Computed values

TlCl2 [I41/a] by DFT-HSE06 -> calculated E$_g$ (direct) 3.10 eV, calculated fundamental gap including spin–orbit effects 2.98 eV
Mg$_6$V$_2$O$_9$ [R$\bar{3}$, rhombohedral] by DFT-HSE06 -> calculated E$_g$ (direct) 2.94 eV
antiperovskite Sr$_3$SnO by DFT-HSE06 -> calculated E$_g$ (direct) 0.16 eV, calculated fundamental gap including spin–orbit effects 0.00 eV
Tl$_8$TiO$_6$ [R$\bar{3}$, rhombohedral] by DFT-HSE06 -> calculated E$_g$ (direct) 1.77 eV
LiHoTe$_2$ [R$\bar{3}$m, rhombohedral] by DFT-r2SCAN (remark: 4f levels left out) -> calculated E$_g$ (direct) 2.55 eV, calculated fundamental gap including spin–orbit effects 1.05 eV
CuPt-ordered InGaAs2 [R3m] by DFT-HSE06 -> calculated E$_g$ (direct) 0.49 eV, calculated fundamental gap including spin–orbit effects 0.36 eV; vs experimental value: Ga0.5In0.5As (alloy, F-43m): band gap 0.81 eV, band gap 0.75 eV
rhombohedral BaCaGaSbO6 [R3] by DFT-HSE06 -> calculated E$_g$ (direct) 3.21 eV, calculated fundamental gap including spin–orbit effects 3.19 eV
BiHgF$_8$ [P$\bar{1}$, triclinic] by HSE06+D3 -> calculated E$_g$ (direct) 2.70 eV, calculated fundamental gap including spin–orbit effects 2.70 eV, crystal density 5.81 g/cm^3, E$_{hull}$ (compound itself excluded from the hull) 57 meV per atom
Li$_6$UHf$_2$N$_6$ [P$\bar{3}$1m, trigonal] by DFT-HSE06 -> calculated E$_g$ (direct) 1.11 eV
Rb2GeO3 [Cmc21] by DFT-HSE06 -> calculated E$_g$ (direct) 4.73 eV
LiB$_6$C [Amm2, orthorhombic] by r2SCAN+rVV10 -> calculated E$_g$ (direct) 1.53 eV
Sc$_2$TeSe$_2$ [R$\bar{3}$m, rhombohedral] by HSE06+D3 -> calculated E$_g$ (direct) 2.29 eV, calculated fundamental gap including spin–orbit effects 1.31 eV, crystal density 5.03 g/cm^3, E$_{hull}$ (compound itself excluded from the hull) 85 meV per atom
CdSnF6 [P42/n] by r2SCAN+rVV10 -> calculated E$_g$ (direct) 4.82 eV
CsCuHfS$_3$ [Cmcm, orthorhombic] by DFT-HSE06 -> calculated E$_g$ (direct) 1.65 eV, calculated fundamental gap including spin–orbit effects 1.64 eV; vs experimental value: band gap 1.7 eV (powder, diffuse reflectance)
CdI2-type germanium disulphide by DFT-HSE06 -> calculated E$_g$ (direct) 2.04 eV
Zn3W3O8 [R-3m] by DFT-HSE06 -> calculated E$_g$ (direct) 1.79 eV, calculated fundamental gap including spin–orbit effects 1.46 eV
1T-hafnium(IV) sulfide [P$\bar{3}$m1, trigonal] by DFT-HSE06 -> calculated E$_g$ (direct) 2.81 eV, calculated fundamental gap including spin–orbit effects 1.94 eV; vs experimental value: band gap 1.96 eV (indirect)
B$_3$S$_3$Cl$_3$ [P6$_3$/m, hexagonal] by DFT-HSE06 -> calculated E$_g$ (direct) 4.75 eV
Cs$_5$Ti$_4$O$_6$F$_9$ [P6$_3$/mmc, hexagonal], spin polarization neglected by DFT-HSE06 -> calculated E$_g$ (direct) 4.45 eV, crystal density 4.83 g/cm^3
K$_3$AsTe$_3$ [P2$_1$3, cubic] by DFT-HSE06 -> calculated E$_g$ (direct) 2.20 eV
Cs$_{16}$W$_7$O$_{29}$ [Pm, monoclinic] by DFT-HSE06 -> calculated E$_g$ (direct) 2.98 eV
InAl$_3$As$_4$ [Pmn2$_1$, orthorhombic] by DFT-HSE06 -> calculated E$_g$ (direct) 2.17 eV
NiHf(BO$_3$)$_2$ [R$\bar{3}$, rhombohedral] by r2SCANh -> calculated E$_g$ (direct) 4.99 eV, calculated fundamental gap including spin–orbit effects 4.95 eV, crystal density 6.15 g/cm^3, E$_{hull}$ (compound itself excluded from the hull) 3 meV per atom
ZnCr$_2$O$_5$ [Cmcm, orthorhombic] by DFT-HSE06 -> calculated E$_g$ (direct) 2.69 eV, crystal density 4.83 g/cm^3, E$_{hull}$ (compound itself excluded from the hull) 171 meV per atom